DFT results

With M06-SX, we obtain for CdCN2 (I-4m2) a theoretical lowest direct bandgap of 4.500 eV.

With HSE06 hybrid DFT, we obtain for Cd4PbS4Se (R3m) a theoretical lowest direct bandgap of 2.072 eV.

Calculations on KAuS2 (P4/mbm) with HSE06 hybrid DFT yield a theoretical lowest direct bandgap of 2.511 eV and a harmonic average of the effective mass of holes over crystal directions of 2.145 m_e.

Calculations on Fr2NbOF5 (I4mm) (-1.5% uniaxial strain along [100]) with DD-r2SCANH yield a theoretical lowest direct bandgap of 9.208 eV.

Calculations on KSrRhH6 (F-43m) (+2% biaxial strain in the (110) plane) with HSE06 hybrid DFT yield a theoretical lowest direct bandgap of 4.404 eV.

Calculations on SnCdTe2 (P3m1) with HSEsol yield a theoretical lowest direct bandgap of 0.377 eV.

With HSE12s, we obtain for LaYO3 (P21/m) a theoretical lowest direct bandgap of 5.893 eV.

With SCAN, we obtain for B3 MgTe a theoretical lowest direct bandgap of 3.036 eV. In experiments on it, the band gap is 3.6 eV.

With HSE06 hybrid DFT, we obtain for Cs2O (P42/mnm) a theoretical lowest direct bandgap of 1.673 eV. When Cs2O (R-3m) is measured, the smallest direct gap is 2.2 eV (powder, 4.2 K, optical absorption).

With DFT-LDA, we obtain for LiTiRuSb (F-43m) a theoretical lowest direct bandgap of 1.520 eV.

With CAM-B3LYP, we obtain for Rb2TeCl4I2 (I4/mmm) (at 4.5 GPa) a theoretical lowest direct bandgap of 4.932 eV.

Calculations on CaO2 (C2/c) (under biaxial strain of -3% in the (001) plane) with evGW@r2SCAN yield a theoretical lowest direct bandgap of 7.394 eV.

Calculations on InAl3Sb4 (P-43m) (at 2 GPa) with evGW0@r2SCAN yield a theoretical lowest direct bandgap of 1.537 eV.

Calculations on TeBiI (P3m1) with r2SCAN+D3(BJ) yield a theoretical lowest direct bandgap of 1.528 eV. Measurements on TeBiI (P-3m1) find a band gap of 0.38 eV.

With r2SCAN0+SOC, we obtain for AgInAt4 (I-4) (under biaxial strain of +1.6% in the (001) plane) a theoretical lowest direct bandgap of 2.136 eV.

With MS0, we obtain for RbLaSnBr6 (P312) (+2% biaxial strain in the (11-20) plane, other dimensions held) a theoretical lowest direct bandgap of 3.580 eV.

Calculations on CuSiSbS (R3m) with HSE06 hybrid DFT yield a theoretical lowest direct bandgap of 1.716 eV and a harmonic average of the effective mass of holes over crystal directions of 0.262 m_e.

With LMBJ, we obtain for Mg2Hg2SSe3 (P3m1) (-3% biaxial strain in the (10-10) plane, other dimensions held) a theoretical lowest direct bandgap of 1.122 eV.

With GGA-PBEsol, we obtain for Sr2InTaO6 (C2/m) a theoretical lowest direct bandgap of 3.972 eV. Measurements on Sr2InTaO6 (P21/c) find a band gap of 3.84 eV (powder, diffuse reflectance).

With r2SCAN meta-GGA, we obtain for chalcopyrite ZnGeAs2 (I-42d) (+2.4% biaxial strain in the (110) plane) a theoretical lowest direct bandgap of 0.280 eV. As measured, unstrained ZnGeAs2 (chalcopyrite, I-42d) has a band gap of 1.15 eV (300 K).

With HSE06 hybrid DFT, we obtain for MgBeZn2Te4 (R3m) (under biaxial strain of -0.8% in the (10-10) plane) a theoretical lowest direct bandgap of 2.610 eV, an E_strain of 1.028 meV per atom and a direction-averaged in-plane stress σ_ip (positive for tension) of -0.730 GPa.

With DFT-LDA, we obtain for MgSe (P42/mnm) a theoretical lowest direct bandgap of 2.493 eV. In the lab, MgSe (zinc blende, F-43m) shows a band gap of 4.05 eV (300 K).

Calculations on ZrSnGe2O8 (Imm2) with GGA-PBEsol yield a theoretical lowest direct bandgap of 1.586 eV.

With GLLB-SC, we obtain for HBr phase III (at 0.5 GPa) a theoretical lowest direct bandgap of 7.949 eV.